First-principles data

| formula | space group | case | method | V/N [Å³ per atom] | observed |
|---|---|---|---|---|---|
| MnAgIn2Te4 | I-42m, no. 121 | ε_biax = +1.5% in the (001) plane | PET-OMat-S (machine-learned potential) | 35 | - |
| alpha-strontium metasilicate | C2/c, no. 15 | +2.4% [010] uniaxial strain | PET-OMat-S (machine-learned potential) | 16 | unstrained SrSiO3 (C2/c): volume 14.87 Å³/atom (293 K, diffraction) |
| Ba4Zr3O10 | I4/mmm, no. 139 | - | PBEsol | 15 | - |
| HfOI2 | R3m, no. 160 | at a pressure of 1.5 GPa | vdW-DF-cx | 23 | - |
| Fe7InAl4 | P-3m1, no. 164 | - | MACE-MPA-0 (machine-learned potential) | 13 | - |
| Ag3Zn | Pm-3m, no. 221 | - | PET-OMAD-S (machine-learned potential) | 16 | - |
| Ru2AgCu3 | Amm2, no. 38 | +3% [001] uniaxial strain | HISS | 14 | - |
| ordered K1.5Na0.5AuSb | Pm, no. 6 | - | r2SCAN | 32 | - |
| ScNi7O12 | Im-3, no. 204 | - | r2SCAN | 9 | - |
| zinc telluride | P6422, no. 181 | at a pressure of 6 GPa | HSE06 | 24 | ZnTe (F-43m) at ambient pressure: volume 28.08 Å³/atom (diffraction) |
| Hf2Ir2Co2InPb | P-4m2, no. 115 | - | PBEsol | 17 | - |
| CoFe | P-3m1, no. 164 | - | r2SCAN | 11 | CoFe (Pm-3m): volume 11.66 Å³/atom (diffraction) |
| L12 Ni3Fe | Pm-3m | - | HSE06 | 11 | volume 11.14 Å³/atom (diffraction) |
| CsYS2 | R-3m, no. 166 | - | HSE06 | 29 | - |
| TlFeCl6 | R-3, no. 148 | - | PBEsol | 23 | - |
| ordered MgCu2Si0.5Ge0.5S3Se | Cm, no. 8 | at a pressure of 15 GPa | SevenNet-0 (machine-learned potential) | 17 | - |
| Ca6Mg2CN | P4/mmm, no. 123 | - | optPBE-vdW | 26 | - |
| CrVO4-type indium vanadate | - | - | mBEEF | 14 | volume 13.53 Å³/atom (diffraction) |
| ordered In0.8Ga0.2N | I4/m, no. 87 | -0.8% [100] uniaxial strain | r2SCAN | 12 | - |
| ZnCdHg4S2Se4 | Cm | +1.5% biaxial strain in the (100) plane | vdW-DF2 | 31 | - |
| rhodium | - | +2% [110] uniaxial strain | PBEsol | 14 | unstrained Rh (Fm-3m): volume 13.75 Å³/atom (diffraction) |
| lutetium dicarbide | C2/c, no. 15 | - | PET-OMat-S (machine-learned potential) | 13 | - |
| Cu2HgTiS4 | I-42m, no. 121 | - | r2SCAN | 20 | - |
| ordered Cd0.25Hg0.25Zn0.5S0.75Se0.25 | Cm, no. 8 | - | r2SCAN+rVV10 | 23 | - |